Computed values

When trigonal SiSe2 [P-3m1, no. 164] is calculated with PET-OMat-S+D3(BJ) (machine-learned potential), the highest Gamma-point phonon wavenumber of the calculated cell is 454.2 1/cm. When rhombohedral MgRh2In [R-3m, no. 166] is calculated with SevenNet-0 (machine-learned potential), the highest Gamma-point phonon wavenumber of the calculated cell is 277.8 1/cm. We ran HSE06 on orthorhombic RbAuO2 [Cmcm, no. 63] and found that its highest Gamma-point phonon wavenumber of the calculated cell is 631.4 1/cm. When Cu2InBSe4 [I-4] is calculated with PBEsol+D3, the highest Gamma-point phonon wavenumber of the calculated cell is 547.1 1/cm. We ran PBEsol on MgAgSb [F-43m] and found that its highest Gamma-point phonon wavenumber of the calculated cell is 196.8 1/cm, its isotropic Poisson ratio (VRH) is 0.367, its polycrystalline longitudinal elastic wave velocity v_l is 3.875 km s⁻¹, its transverse acoustic velocity v_T in polycrystalline form is 1.774 km s⁻¹ and its θ_D from elastic constants is 210.6 K. Experimentally, MgAgSb (I-4c2) has a transverse speed of sound of 1.715 km/s. Experimentally, MgAgSb (phase not stated) has a longitudinal speed of sound of 3708 m/s (polycrystal). When triclinic Zn4Sn3GeN8 [P1, no. 1] is calculated with HSE06, the highest Gamma-point phonon wavenumber of the calculated cell is 728.9 1/cm and the mixing enthalpy with respect to Pna21 ZnGeN2 and Pna21 ZnSnN2 is 9.576 meV atom⁻¹. When rhombohedral KNbO3 [R3m, no. 160] is calculated with MACE-MPA-0+D3(BJ) (machine-learned potential), the highest Gamma-point phonon wavenumber of the calculated cell is 878.8 1/cm. We ran r²SCAN on rhombohedral Zn2Al3GaO8 [R-3m, no. 166] and found that its highest Gamma-point phonon wavenumber of the calculated cell is 760.2 1/cm and its mixing enthalpy with respect to Fd-3m ZnGa2O4 and Fd-3m ZnAl2O4 is 5.583 meV atom⁻¹. When monoclinic Cu2CdSiTe3S [Cm, no. 8] is calculated with HSE06, the highest Gamma-point phonon wavenumber of the calculated cell is 454.1 1/cm and the mixing enthalpy with respect to I-42m Cu2CdSiS4 and I-42m Cu2CdSiTe4 is 26.69 meV atom⁻¹. When monoclinic MgHgZnTe3 [P2, no. 3] is calculated with PET-OMat-S (machine-learned potential), the highest Gamma-point phonon wavenumber of the calculated cell is 253.9 1/cm. We ran PET-OMat-S (machine-learned potential) on monoclinic Na2In4I3Cl3 [C2, no. 5] and found that its highest Gamma-point phonon wavenumber of the calculated cell is 186.9 1/cm. When triclinic CsAlC2S3O3 [P1, no. 1] is calculated with r²SCAN, the highest Gamma-point phonon wavenumber of the calculated cell is 1436 1/cm. We ran PBEsol on tetragonal ZnInGaS4 [I-4, no. 82] and found that its highest Gamma-point phonon wavenumber of the calculated cell is 345.2 1/cm and its harmonic mean of the directional hole effective masses is 0.406 m_0. We ran PET-MAD-S 1.6 (machine-learned potential) on tetragonal Au2InSnBiSb [P-4m2, no. 115] and found that its highest Gamma-point phonon wavenumber of the calculated cell is 144.0 1/cm and its mixing enthalpy with respect to P-4m2 Au2InSn2Sb and P-4m2 Au2InBi2Sb is -7.990 meV atom⁻¹. We ran HSE06 on orthorhombic LaAgTe2 [P2_12_12_1, no. 19] and found that its highest Gamma-point phonon wavenumber of the calculated cell is 167.2 1/cm. When tetragonal LiCu2VS4 [P-42m, no. 111] is calculated with HSE06, the highest Gamma-point phonon wavenumber of the calculated cell is 492.2 1/cm.